1. Pt2Al3 (P-3m1), Ta substituting for Pt, 1 in 18: DFT-r2SCAN density of states N(E) averaged over approximately EF ± 0.4 eV 0.266 states/eV per atom
2. orthorhombic Y3ZnN(100) surface (Cmcm), d_slab = 3.5 Å: DFT (LDA) (remark: doubtful: it includes the strain energy of another functional's geometry) γ_surf 1.4 J/m^2
3. tetragonal Y6ZnGeN8 (P-42m): DFT-r2SCAN unit-cell parameter a 5.106 angstrom, lattice parameter c 10.10 angstrom
4. orthorhombic Hf3Ir3Co3AlIn2 (Imm2): DFT-r2SCAN net spin moment 0.3 Bohr magnetons per atom
5. monoclinic Nb2ReWSe8 (Cm): DFT (LDA) (remark: doubtful: the average over energy may be far from the value at the Fermi level itself, and can even change the other way) density of states N(E) averaged over approximately EF ± 0.4 eV 0.377 states/eV per atom
6. monoclinic Cd2HgS3 (Cm), Se_S (site 2 of 6), 1 in every 18 substituted: DFT-r2SCAN substitution energy E_sub 0.1 eV
7. orthorhombic VMo2 (Cmcm): vdW-DF2 formation energy -0.1 eV per atom
8. monoclinic Ta3WCu4Al4 (Cm), Nb_Ta (next to 7 Al, 5 Cu, 1 Ta and 3 W), 1 in every 9 substituted: DFT-PBEsol substitution energy E_sub -0.1 eV
9. hexagonal IrRhZn4Si2(11-20) surface (P-6m2), d_slab = 4.0 Å: DFT (LDA) WF 4.7 eV
10. trigonal Hg3SeTe2 (P3m1): HISS calculated gap between the highest occupied and lowest unoccupied levels 0.000 eV
11. Zr2TiGe2 (P4/mbm), neutral Zr vacancy, 30-atom cell, from the pure elements: WC (remark: doubtful: it includes the strain energy of another functional's geometry) E_f 3.7 eV
12. Rb2KTlI4 (P2/m): DD-RSH-CAM calculated widest gap in the density of states around EF 5.505 eV, calculated gap between the highest occupied and lowest unoccupied levels 5.505 eV
13. tetragonal Pb3Sn2S4Se(100) surface (I4mm), d_slab = 6.2 Å: DFT-PBEsol (remark: doubtful: the cells may differ in a second way, such as a distortion that only some of them made, so their differences needn't come from the stated change) ionisation energy 4.1 eV
14. HfTi5Ni4Zn2 (I4/mmm): DFT-r2SCAN formation energy -0.3 eV per atom
15. orthorhombic MoPt2Si3 (Pmc21): DFT-r2SCAN unit-cell parameter a 3.485 angstrom, b 9.207 angstrom, lattice parameter c 5.504 angstrom; vs experiment: a = 3.484, b = 9.151, c = 5.482 Å (293 K, diffraction, on the paper's own axes)
16. Rh15IrPt20 (Cm): DFT (LDA) density of states N(E) averaged over approximately EF ± 0.4 eV 1.585 states/eV per atom
17. tetragonal Al2AsSb (I-42d), Ga_Al, 1 in every 20 substituted: DFT-HSE06 (remark: doubtful: it includes the strain energy of another functional's geometry) substitution energy E_sub 0.2 eV
18. orthorhombic Y5Rh2Ag (Fmmm), Mg_Ag, 1 in every 4 substituted: DFT (LDA) density of states N(E) averaged over approximately EF ± 0.4 eV 0.959 states/eV per atom
19. rhombohedral V3CrSe8 (R-3m), sheet, 2-layer stack: DFT-HSE06 calculated bandgap 0.0 eV
20. tetragonal HfZr2CrN4 (I-4m2), V_Hf^0, simulation box of 32 atoms: DFT-r2SCAN average outward displacement of the defect's nearest neighbors 0.104 angstrom, largest displacement of a host atom 0.152 angstrom
21. FeSi-type RuSi (P213): DFT-HSE06 calculated widest gap in the density of states around EF 0.777 eV, calculated gap between the highest occupied and lowest unoccupied levels 0.777 eV; vs experiment: band gap = 0.31 eV (activated resistivity)
22. Pb2STe (C2/m): r²SCAN+rVV10 calculated bandgap 0.9 eV
23. tetragonal V4Cr3Ga (P4/mmm), Vac_Cr^0 (site 1 of 3), simulation box of 32 atoms: DFT-PBEsol density of states N(E) averaged over approximately EF ± 0.4 eV 0.909 states/eV per atom
24. rhombohedral VTe2 (R3m), sheet, 1L: rev-vdW-DF2 net spin moment 0.3 Bohr magnetons per atom
25. hexagonal ZrAuCu (P-6m2): DFT-PBEsol density of states N(E) averaged over approximately EF ± 0.4 eV 0.599 states/eV per atom
26. hexagonal In2TaNbN4 (P-6m2), C_i^0, simulation box of 32 atoms: DFT-r2SCAN density of states N(E) averaged over approximately EF ± 0.4 eV 0.076 states/eV per atom
27. tetragonal HfZrAg(110) surface (I4mm), d_slab = 11.3 Å: DFT-PBEsol density of states N(E) averaged over approximately EF ± 0.2 eV 1.139 states/eV per atom
28. D019 WIr3, Rh_Ir, 1 in every 18 substituted: optPBE-vdW density of states N(E) averaged over approximately EF ± 0.4 eV 0.629 states/eV per atom
29. La2Pd3Ge5 (C2/c), neutral Ge-on-Pd antisite (5-fold site), 40-atom cell, from the pure elements: PET-MAD-S 1.6 (machine-learned potential) E_f 1.8 eV
30. cubic CoPtSi (F-43m): MACE-MPA-0 (machine-learned potential) cell volume per atom 14 A^3/atom
31. Ta8Au (I4/mmm): EAM (force field) modulus of rigidity (Hill average) 60.97 GPa, Hill Young's modulus EH 164.1 GPa, C11 236.1 GPa, C12 150.1 GPa, C13 146.9 GPa, C33 233.6 GPa
32. NbRhSb (F-43m), (110) surface, 8.7 Å film: DFT-r2SCAN γ_surf 1.1 J/m^2